Computed values

DFT-PBEsol run on GaAlIn4P4As2 (P2), Si substituting for As (SiAs), 1 in 4 finished: unit-cell edge length a = 5.743 Å, b = 5.746 Å, lattice constant c = 9.298 Å, average distance from the dopant site to its 4 nearest neighbors = 2.558 Å, volumetric strain based on volume per atom = -0.334 %
DFT-PBE run on AlIn3O6 (R3), Zr substituting for Al (ZrAl), 1 in 4 finished: unit-cell edge length a = 5.455 Å, lattice constant c = 14.45 Å, average distance from the dopant site to its 6 nearest neighbors = 2.113 Å, volumetric strain based on volume per atom = 3.741 %
DFT-r2SCAN run on Hf2Ti3NbN6 (C2/m), C substituting for N (next to 3 Hf and 3 Ti), 8.33% C finished: unit-cell edge length a = 16.11 Å, b = 3.103 Å, lattice constant c = 5.364 Å, average distance from the dopant site to its 6 nearest neighbors = 2.187 Å, volumetric strain based on volume per atom = 0.586 %
DFT-PBEsol run on AlY3N4 (R-3m) finished: unit-cell edge length a = 3.326 Å, lattice constant c = 32.10 Å
PBE+D3(BJ) run on WTaS2Se2 (P3m1), under -2.4% of biaxial strain in the (0001) plane finished: unit-cell edge length a = 3.211 Å, lattice constant c = 12.44 Å
DFT-PBEsol run on Si3CGe2 (P3m1) finished: unit-cell edge length a = 3.641 Å, lattice constant c = 9.117 Å, ρ = 3.832 g/cm^3, average distance from each atom to its closest neighbor = 2.152 Å, shortest interatomic distance d_min = 1.904 Å
DFT-PBEsol run on AgPd3 (I4/mmm) finished: unit-cell edge length a = 3.898 Å, lattice constant c = 7.911 Å, ρ = 11.80 g/cm^3, average distance from each atom to its closest neighbor = 2.756 Å, shortest interatomic distance d_min = 2.756 Å
DFT-PBEsol run on BiMnSbTe4, Si substituting for Sb (SiSb) in a sheet, 1 in 4 finished: unit-cell edge length a = 4.179 Å, thickness excluding van der Waals radii = 10.72 Å, average distance from the dopant site to its 6 nearest neighbors = 2.891 Å, relative variation of the area per atom = -2.128 %
DFT-PBEsol run on CdLi (R-3m), In substituting for Cd (InCd), 25% In finished: unit-cell edge length a = 3.055 Å, lattice constant c = 14.28 Å, average distance from the dopant site to its 12 nearest neighbors = 3.009 Å, volumetric strain based on volume per atom = 3.022 %
DFT-PBE run on defect chalcopyrite Ga2ZnS4 (I-4), Pb substituting for Ga (PbGa) (site 1 of 2), 1 in 10 finished: unit-cell edge length a = 5.365 Å, lattice constant c = 10.76 Å, average distance from the dopant site to its 4 nearest neighbors = 2.674 Å, volumetric strain based on volume per atom = 2.065 %
DFT-PBEsol run on Ni7Si4 (P-6m2), Cu substituting for Ni (CuNi) (next to 3 Si), 1 in 21 finished: unit-cell edge length a = 3.829 Å, lattice constant c = 9.687 Å, average distance from the dopant site to its 3 nearest neighbors = 2.253 Å, volumetric strain based on volume per atom = 0.288 %
DFT-PBEsol run on cristobalite-type BAsO4 finished: unit-cell edge length a = 4.522 Å, lattice constant c = 6.809 Å [expt.: a = 4.466, c = 6.814 Å (diffraction)]